Simulation summary

A two-dimensional structure of TiSn4Se10 (C2/m, no. 12) (layer number N = 1) was studied in HSE06+D3, where its ⟨d_NN⟩ equals 2.653 Å, its separation of the outermost nuclei along the surface normal equals 3.181 Å, its a equals 3.760 Å and its b-axis length equals 32.74 Å.
Ga substituting for Zn in Mg3ZnO4 (Imm2) (1 in 8) was studied in r2SCAN, where its a equals 3.487 Å, its b-axis length equals 8.481 Å, its c equals 6.021 Å, its doped-site bond distance d_avg, averaged over the 5 nearest neighbours equals 1.975 Å and its relative change in mean atomic volume equals 0.549 %.
Within r2SCAN, Vac_Mo^× (site 2 of 2) in Mo2ZnO4 (P-1, no. 2) (42-site supercell) is found to have an average nearest-neighbor outward relaxation at the defect site of 0.057 Å and a largest displacement of a host atom of 0.846 Å.
CoNi2Cu (P4/mmm) was studied in LDA (remark: doubtful: it includes the strain energy of another functional's geometry), where its formation energy per atom equals 0.01 eV atom⁻¹.
Within HSE06, C_i^× in NbW3Mo2C3 (P3m1, no. 156) (36-site supercell) is found to have an electronic DOS in a window of about ±0.4 eV centered on the Fermi energy of 0.365 states/eV per atom.
Within PET-OMAD-S (machine-learned potential), the (100) surface of MgTi2Pt2 (P4/mbm, no. 127) (film thickness 11.3 Å) is found to have a surface energy of 2.10 J/m².
A two-dimensional structure of ScInS3 (Cmc21, no. 36) (layer number N = 1) was studied in r²SCAN+D3(BJ) (remark: doubtful), where its conduction-band effective mass equals 0.59 m0.
Ag_Ni in NiAl3 (Pnma, no. 62) (1 in every 8 substituted) was studied in HSE06 (remark: doubtful), where its substitution energy E_sub equals 2.29 eV.
La2Pd2PAsO2 (P4mm, no. 99) was studied in r2SCAN, where its electronic DOS in a window of about ±0.4 eV centered on the Fermi energy equals 0.381 states/eV per atom.
Within HSE06, Nb3W2Mo2 (R-3m, no. 166) is found to have an electronic DOS in a window of about ±0.2 eV centered on the Fermi energy of 0.464 states/eV per atom.
Within PBEsol, Mg_Sc in ScTi2InC (P2/m, no. 10) (1 in every 6 substituted) is found to have an electronic DOS in a window of about ±0.4 eV centered on the Fermi energy of 0.646 states/eV per atom.
W (Im-3m) was studied in r2SCAN, where its volume per atom equals 15.9 Å³/atom. As measured, W (Im-3m) has a volume of 15.85 Å³/atom (diffraction).